Simulation summary

Ge3As2Se6 [R-3m]; vdW-DF-cx; heat of formation -0.19 eV/atom
CaTl2P2 [P63/mmc]; DFT-HSE06; heat of formation -0.40 eV/atom
Sc3C [R-3m], no spin; r2SCAN+rVV10; heat of formation -0.34 eV/atom
AlSnO(BO3) [#62]; DFT-HSE06; heat of formation -2.41 eV/atom
Ca5Al6O14 [#36]; DFT-r2SCAN; heat of formation -3.31 eV/atom
Nb14Al28C35N [R3], no spin; DFT-r2SCAN; heat of formation -0.32 eV/atom
RbC4O3N2H4I [P21/c]; DFT-r2SCAN; heat of formation -0.73 eV/atom
PtSeS [#156]; r2SCAN+rVV10; heat of formation -0.43 eV/atom
Pt2TiSi [#62]; DFT-r2SCAN; heat of formation -0.92 eV/atom
LiMnI3 [#148]; r2SCAN+rVV10; heat of formation -1.00 eV/atom
Rh4GeSb3 [#6]; r2SCAN+rVV10; heat of formation -0.55 eV/atom
Cu3Al [Pmmn]; DFT-r2SCAN; heat of formation -0.20 eV/atom; vs expt.: Cu3Al (phase not stated): formation enthalpy -16.8 kcal/mol, or -0.182 eV/atom (298 K)
TiTa5C3 [#12]; DFT-r2SCAN; heat of formation -0.60 eV/atom
V5Pt [C2/m]; DFT-r2SCAN; heat of formation -0.32 eV/atom
CeB12 [#225]; DFT-r2SCAN; heat of formation -0.26 eV/atom
Ti5NbC5 [#12]; DFT-r2SCAN; heat of formation -0.91 eV/atom
CaLaFeSnO6 [#7]; DFT-r2SCAN; heat of formation -2.61 eV/atom
Ti15RuS32 [#166]; DFT-r2SCAN; heat of formation -1.40 eV/atom
Y5Ge3 [#193]; revTPSS; heat of formation -0.95 eV/atom; vs expt.: formation enthalpy -719 kJ/mol, or -0.931 eV per atom (give or take 0.052, at 298 K)
BaZn(SeO3)2 [#14]; DFT-r2SCAN; heat of formation -1.63 eV/atom
Pr24Mg7Mo [#123]; DFT-PBEsol; heat of formation 0.05 eV/atom
YCuZnAs2 [#156]; r2SCAN+rVV10; heat of formation -0.81 eV/atom
Mg7Zn56SnO64 [#8]; DFT-r2SCAN; heat of formation -1.76 eV/atom
IrTeI [Pmmn]; r2SCAN+rVV10; heat of formation -0.22 eV/atom
V5Ge3 [#140], no spin; DFT-r2SCAN; heat of formation -0.41 eV/atom; vs expt.: V5Ge3 (tetragonal, I4/mcm): formation enthalpy -331.8 kJ/mol (298 K)
AgHg7Cd16Se16S8 [#1]; r2SCAN+rVV10; heat of formation -0.54 eV/atom
Ti2MoZn [#225]; DFT-r2SCAN; heat of formation -0.18 eV/atom
CaMo2O4 [#227]; r2SCAN+U+rVV10; heat of formation -2.36 eV/atom
YPd5Au2 [#139]; DFT-r2SCAN; heat of formation -0.49 eV/atom
Ti2Ni3Zn [#164]; DFT-r2SCAN; heat of formation -0.39 eV/atom
PrY3Bi8Ta4O28 [#10]; DFT-r2SCAN; heat of formation -2.45 eV/atom
SrIr2Ga3 [#191]; DFT-r2SCAN; heat of formation -0.48 eV/atom